{"compound": "hexagonal Zr2TcAl3", "space_group": "P6_3/mmc, hexagonal", "method": "r2SCAN", "computed bandgap [eV]": 0.00}
{"compound": "K4Pb3O8", "space_group": "R-3m", "method": "r2SCAN", "computed bandgap [eV]": 1.07}
{"compound": "orthorhombic Ba2Sb2O7", "space_group": "Imma, orthorhombic", "method": "HSE06", "computed bandgap [eV]": 2.92}
{"compound": "Ba3(AsO4)2", "space_group": "R-3m", "method": "HSE06", "computed bandgap [eV]": 6.37}
{"compound": "rhombohedral RbBiS2", "space_group": "R-3m, rhombohedral", "experiment": "band gap 1.36 eV (300 K, thermal gap)", "method": "HSE06", "computed bandgap [eV]": 2.06}
{"compound": "orthorhombic Mg3WN4", "space_group": "Pmn2_1, orthorhombic", "method": "r2SCAN", "computed bandgap [eV]": 4.12}
{"compound": "InGaO3 II", "experiment": "InGaO3 (β-Ga2O3 type, C2/m): band gap 3.3 eV (approximate)", "method": "r2SCAN", "computed bandgap [eV]": 2.22}
{"compound": "orthorhombic Sr2Pt3Si5", "space_group": "Ibam, orthorhombic", "method": "HSE06", "computed bandgap [eV]": 0.00}
{"compound": "orthorhombic CsPOS2", "space_group": "Pnna, orthorhombic", "method": "HSE06", "computed bandgap [eV]": 4.67}
{"compound": "rhombohedral Mg2GaCr3S8", "space_group": "R-3m, rhombohedral", "method": "HSE06", "computed bandgap [eV]": 2.38}
{"compound": "orthorhombic SrCa(CO3)2", "space_group": "Pmc2_1, orthorhombic", "method": "HSE06", "computed bandgap [eV]": 6.84}
{"compound": "RbAgHfTe3", "space_group": "P21/m", "method": "r2SCAN+rVV10", "computed bandgap [eV]": 0.41}